Cd2BaSb2 (P-3m1) by QSGW -> E_g^dir (QSGW) 0.70 eV
PbAs2O6 (P-31m) by QSGW -> E_g^dir (QSGW) 5.87 eV
NbLi2NaSe4 (C2) by QSGW -> E_g^dir (QSGW) 2.64 eV
AgLiI2 (I-42d) by QSGW -> E_g^dir (QSGW) 5.28 eV
chalcopyrite MgSiP2 (I-42d) by QSGW -> E_g^dir (QSGW) 2.62 eV [lab value: band gap 2.34 eV (chalcopyrite, UV-vis-NIR transmittance)]
Ba2NI (P-3m1) by QSGW -> E_g^dir (QSGW) 3.20 eV